Computed values

At the r2SCAN meta-GGA level, Ca2MgTe3 (space group #164) shows a cell volume per atom of 30.4 Å³/atom.

At the r2SCAN meta-GGA level, α-quartz SiO2 shows a cell volume per atom of 12.6 Å³/atom. As measured, SiO2 (P3221) has a volume of 12.62 Å³/atom (diffraction).

According to DFT (PBEsol), RhNiAl2 (space group #225) has a cell volume per atom of 12.6 Å³/atom.

At the DFT (PBEsol) level, BaBeGeO4 (space group #8) shows a cell volume per atom of 14.4 Å³/atom.

According to mBEEF, Nb3Ru (space group #123) has a cell volume per atom of 16.5 Å³/atom.

At the vdW-DF2 level, Mg2ZnO3 (space group #156) (pressure: 6 GPa) shows a cell volume per atom of 12.0 Å³/atom.

According to HSE06 hybrid DFT, LiTaN2 (space group #122) has a cell volume per atom of 13.1 Å³/atom.

At the DFT (PBEsol) level, MgHgZn2Te4 (space group #156) (under biaxial strain of -2% in the (0001) plane) shows a cell volume per atom of 30.0 Å³/atom.

According to r2SCAN meta-GGA, ZnHfN2 (space group #156) has a cell volume per atom of 12.0 Å³/atom.

According to DFT (PBEsol), half-Heusler NaMgP (space group F-43m) has a cell volume per atom of 21.0 Å³/atom.

At the r²SCAN+rVV10 level, Nb6InSn (space group Pm-3) (+1% uniaxial strain along [001]) shows a cell volume per atom of 18.6 Å³/atom.

At the HSE12s level, Ta3Mo3Ge2Si (space group #189) shows a cell volume per atom of 15.4 Å³/atom.